Simulation summary

LiNO3 in R-3c, +2.25% uniaxial strain along [11-20]
functional: PBEsol
remark: without LO-TO splitting
ω_max(Γ): 1409 cm^-1
experiment: unstrained LiNO3 (R-3c): highest zone-centre phonon 1385 cm⁻¹ (single crystal, polarized Raman spectroscopy)

CuGaS₂ in P4/mmm, +2% uniaxial strain along [001]
functional: PBEsol
remark: without LO-TO splitting
ω_max(Γ): 291 cm^-1
experiment: unstrained CuGaS2 (chalcopyrite, I-42d): highest zone-centre phonon 372 cm⁻¹ (Raman spectroscopy)